DFT results

| crystal | space group | case | method | remark | result | observed |
|---|---|---|---|---|---|---|
| rhombohedral Cr₂V₃Se₆ | No. 148 | - | r2SCAN | - | volume per atom 19.0 Å³ per atom | - |
| trigonal NaCaFeF₆ | No. 163 | - | r²SCAN+U | the magnetic order is undecided | magnetic moment 0.00 μB/atom | - |
| tetragonal strontium iron tungstate (Sr₂FeWO₆) | No. 79 | - | r²SCAN+U | - | volume per atom 12.6 Å³ per atom | Sr2FeWO6 (P21/c): volume 12.57 Å³/atom (diffraction) |
| tetragonal Cs₂SrV₄O₁₂ | No. 123 | - | r2SCAN | - | volume per atom 18.5 Å³ per atom | volume 18.41 Å³/atom (diffraction) |
| tetragonal BaBe₂N₂ | No. 139 | - | r²SCAN+rVV10 | - | density ρ 5.63 g/cm^3; E_coh 5.05 eV per atom | - |
| cubic dinitrogen tetroxide (NO2) | Im-3 | - | PBE+D3 | - | density ρ 1.76 g/cm^3 | density 1.979 g/cm³ (solid, 78 K) |
| BaZnOTe | P63mc | - | r²SCAN with spin-orbit coupling | - | spin splitting at the top of the valence band with the r2SCAN meta-GGA 0.000 meV; r2SCAN Rashba coefficient αR at the valence band maximum 0.00 eV Å; conduction-band-edge spin splitting calculated with r²SCAN 6 meV; Rashba coupling strength αR at the bottom of the conduction band in r2SCAN 0.36 eV Å; fraction of the CBM spin texture along a single axis (r2SCAN) 50 % | - |
| rhombohedral Na₂Fe₃Cl₈ | No. 166 | - | r2SCAN | - | formation energy -1.41 eV per atom | - |
| V2BeP | Amm2 | no spin | r2SCAN | - | calculated band gap 0.00 eV | - |
| Rb7Au5O2 | Immm | - | PBE | - | calculated minimum direct energy gap 0.65 eV | - |
| monoclinic thallium antimony telluride (TlSbTe₂) | No. 15 | - | r²SCAN+rVV10 | - | calculated band gap 0.00 eV | - |
| monoclinic palladium sulfate (PdSO₄) | No. 15 | - | r2SCAN | - | shear modulus 12 GPa; modulus of elasticity 32 GPa | - |
| cubic CsAg | No. 225 | - | PBE | - | volume per atom 58.1 Å³ per atom | - |
| monoclinic hafnium tungstate (HfW₂O₈) | No. 3 | - | r²SCANh | - | volume per atom 12.8 Å³ per atom | - |
| tetragonal Hf₂Pd | No. 139 | - | PBE | - | incompressibility 135 GPa | - |
| Cs6AuSbTe | P212121 | - | HSE06 | - | calculated minimum direct energy gap 0.86 eV | - |
| monoclinic TlTaN₂Br₆ | No. 8 | - | r²SCAN+rVV10 | - | density ρ 5.31 g/cm^3; E_coh 3.76 eV per atom | - |
| orthorhombic tantalum hemicarbide (Ta₂C) | No. 58 | - | PBE | - | volume per atom 13.9 Å³ per atom | Ta2C (P-3m1): volume 13.77 Å³/atom (293 K, diffraction) |
| KAlH4 | I41/a | - | a fit to the RPA's screening (on r²SCAN's bands) | - | screening parameter 1.16 Å⁻¹ | - |
| orthorhombic CsVN₂ | No. 64 | - | r2SCAN | - | shear modulus 14 GPa; modulus of elasticity 36 GPa | - |
| tetragonal K₂NiPdF₆ | No. 123 | - | r²SCAN+U | - | density ρ 4.18 g/cm^3; energy relative to competing phases 5 meV/atom | - |
| monoclinic IrSi₃As₃ | No. 8 | - | r²SCAN+rVV10 | - | incompressibility 125 GPa | - |
| cubic Nb₆CoRh | No. 200 | - | PBE | - | volume per atom 16.8 Å³ per atom | - |
| orthorhombic ZrTi₂Si₆ | No. 63 | compare: mixture | LDA | - | volume in the local-density approximation 14.43 Å³ per atom; LDA formation energy -0.684 eV per atom | - |
| tetragonal LiAgGa₂S₄ | No. 82 | - | HSE06 | - | calculated minimum direct energy gap 3.21 eV | - |
| orthorhombic NaBiO₂ | No. 43 | - | HSE06 | - | calculated band gap 2.46 eV | - |
| tetragonal CsMnO₂ | No. 92 | - | a test of r²SCAN+U's magnetic order (no splitting calculated) | - | average altermagnetic splitting ⟨ΔE⟩ from HSE06 0.000 eV | - |
| pyrite-type platinum diantimonide | - | - | PBE | - | magnetic moment 0.00 μB/atom | - |
| tetragonal gold(I) chloride (AuCl) | No. 141 | - | HSE06 | - | calculated minimum direct energy gap 2.32 eV | - |
| Ti2O3 | Immm | - | r2SCAN | - | formation energy -3.16 eV per atom | Ti2O3 (R-3c): formation enthalpy -1521 kJ/mol (298 K, Kubaschewski thermochemical tables) |
| rock-salt silver chloride | - | - | HSEsol | - | volume per atom 20.6 Å³ per atom | volume 21.33 Å³/atom (diffraction) |
| elpasolite Cs₂NaBiF₆ | - | - | HSE06 | - | calculated band gap 6.46 eV | - |